{"compound": "AgCo2Cu", "space_group": "P3m1", "method": "RPBE", "remark": "doubtful", "spin polarisation near the Fermi level [%]": -45.69}
{"compound": "Ga2Sr", "space_group": "P6/mmm", "method": "PBEsol", "energy of formation [eV per atom]": -0.52}
{"compound": "CoO", "space_group": "R-3m", "method": "PBE", "remark": "doubtful: it includes the strain energy of another functional's geometry", "energy of formation [eV per atom]": -0.75, "experimental value": "CoO (Fm-3m): formation enthalpy = -55.2 kcal/mol (298 K)"}
{"compound": "Bi2O6Zn", "space_group": "Pmn2_1", "system": "uniaxially strained by +2.4% along [010]", "method": "PBE", "lattice constant a [Å]": 7.975, "lattice constant b [Å]": 5.988, "lattice constant c [Å]": 5.368, "density [g/cm³]": 7.505, "mean distance to the nearest neighbour [Å]": 2.092, "shortest distance from Bi to its first shell of neighbours [Å]": 2.118}
{"compound": "BaK3", "space_group": "Fm-3m", "method": "PBE+D4", "density of states within about 0.2 eV of the Fermi level [states/eV per atom]": 1.150}
{"compound": "C5Si", "space_group": "P3m1", "system": "-1.5% biaxial strain in the (0001) plane", "method": "PBEsol", "lattice constant a [Å]": 2.674, "lattice constant c [Å]": 6.775, "density [g/cm³]": 3.488, "mean distance to the nearest neighbour [Å]": 1.579, "shortest distance from C to its first shell of neighbours [Å]": 1.522, "longest distance from C to its first shell of neighbours [Å]": 1.626}
{"compound": "HfO6SiZr", "space_group": "P2", "system": "at 1.5 GPa", "method": "optB88-vdW", "mean electron mass [electron masses]": 0.60}
{"compound": "LuTe", "space_group": "Fm-3m", "system": "fixed LuSe cell", "method": "PBE", "remark": "without LO-TO splitting", "top optical phonon [cm⁻¹]": 208}
{"compound": "wurtzite GaN", "space_group": "P63mc", "system": "+3.6% biaxial strain in the (11-20) plane", "method": "PBEsol", "volume [Å³ per atom]": 12.0, "experimental value": "unstrained GaN (P63mc): volume = 11.52 Å³/atom (diffraction)"}
{"compound": "FePd3", "space_group": "Pmmn", "method": "MEAM (force field)", "lowest optical phonon at the zone centre (negative if imaginary) [cm⁻¹]": 88.21}
{"compound": "GaLi3PbTe4", "space_group": "P-43m", "method": "PET-OMAD-S (machine-learned potential)", "remark": "without LO-TO splitting", "top optical phonon [cm⁻¹]": 318}
{"compound": "ordered In1.5Ga0.5S3", "space_group": "R3", "method": "LDA", "remark": "doubtful: it includes the strain energy of another functional's geometry", "energy of formation [eV per atom]": -0.72}